crystal	symmetry	functional	calculated band gap [eV]	experiment
RhPS	Pmn2_1	GW (G0W0@r2SCAN)	1.2	-
Hf2GeTeSe	R3m	r2SCAN+rVV10	0.0	-
AgBiBr4	Imma	HSE06 hybrid DFT	2.4	-
TlBS2	R-3c	r2SCAN+rVV10	2.1	-
CsRb(BF4)2	R-3m	HSE06 hybrid DFT	10.1	-
Na2PbMgO4	P2/m	r2SCAN meta-GGA	1.9	-
Ba(SCN)2	C2/c	DD-r2SCANH with spin-orbit coupling	6.6	-
Bi2HgSe2Br4	C2/m	HSE06 hybrid DFT	2.3	-
Nb6CO2	P-31m	r2SCAN meta-GGA	0.0	-
3R-WSe2	-	HSE06 hybrid DFT	1.6	WSe2 (2H): band gap = 1.2 eV (bulk)
AlTaO4	P2/c	r2SCAN meta-GGA	4.2	-
SrMg2Pd2	Pnma	r2SCAN meta-GGA	0.0	-
SnSO4	Pnma	TASK	5.8	-
GaSn2Br5	P2_1/c	HSE06 hybrid DFT	2.5	-
beta-GaS	-	HSE06 hybrid DFT	2.4	band gap = 2.5 eV
CrMn12Ni3Si26	P1	HSE06 hybrid DFT	0.0	-
Pt2OsS6	C2/m	HSE06 hybrid DFT	0.0	-
InSBr	Pmmn	HSE06 hybrid DFT	2.6	-
CaAl2O(BO3)2	R32	DFT (PBEsol)	4.8	-
Ac2O2(C4O4)	C2/m	HSE06 hybrid DFT	4.2	-
Cd(SeCN)2	P2_1/c	r2SCAN meta-GGA	3.1	-
SrLa4Ti4O15	P3c1	DD-RSH-CAM with spin-orbit coupling	5.5	SrLa4Ti4O15 (P-3c1): band gap = 3.82 eV (powder, diffuse reflectance onset)
MgH2	C2/m	HSE06 hybrid DFT	5.4	-
Rb2SeI2Br4	I4/m	HSE06 hybrid DFT	1.9	-